1. tetragonal AgCuZnSiTe4 (space group I-4): DFT-PBEsol shear modulus (Hill average) 20.96 GPa, Young's modulus (Hill average) 55.59 GPa, elastic constant C11 70.71 GPa, elastic constant C12 42.54 GPa, elastic constant C13 45.24 GPa, elastic constant C33 72.11 GPa
2. YAB (YAl3B4O12), at 12 GPa: DFT-PBEsol volume 8.5 Å³/atom [expt.: YAl3B4O12 (R32) at ambient pressure: volume 9.02 Å³/atom (diffraction)]
3. 1T-moly disulfide, at 1 GPa: GFN1-xTB (tight binding) (remark: doubtful: it relaxed to a cell whose proportions differ from the given one's by over 8%) density of states within about 0.2 eV of the Fermi level 0.573 states/eV per atom, mean Fermi velocity 2.978 10⁵ m/s
4. tetragonal BeHg3S4 (space group I-42m): DFT (LDA) electron effective mass 0.06 m_e
5. monoclinic Bi2S3O10 (space group C2/c): hybrid DFT (HSE06) calculated band gap 4.96 eV
6. M-type lutetium orthotantalate (space group C2/c): hybrid DFT (HSE06) calculated smallest direct gap 5.824 eV, hole mass (harmonic mean over directions) 1.729 m_e
7. cubic BaSrTiRuO6 (space group F-43m), +3% uniaxial strain along [111]: r2SCAN+D3(BJ) density of states within about 0.2 eV of the Fermi level 0.217 states/eV per atom, spin polarisation near the Fermi level -100 %, largest spin moment on one atom 1.250 μB, energy relative to the unstrained cell 8.804 meV/atom, uniaxial stress, positive in tension 7.617 GPa
8. BaSrNH (space group P63mc), on the lattice of BaCaNH: DFT (r2SCAN) onset of strong absorption (10 per μm) 2.301 eV, reflectance at 589 nm 25.55 %, refractive index at 589 nm 3.018, extinction coefficient at 589 nm 0.267, refractive index at 193 nm 1.531, extinction coefficient at 193 nm 1.178